DFT results

rock-salt NiH
functional: PET-OMat-S (machine-learned potential)
bulk modulus: 208 GPa
experimental value: bulk modulus 191 GPa (gamma2, fcc metal lattice with octahedral H (rocksalt), powder, 300 K, x-ray diffraction equation of state)

strontium telluride SrTe<sub>2</sub> [I4/mcm, No. 140]
functional: PBEsol
bulk modulus: 37 GPa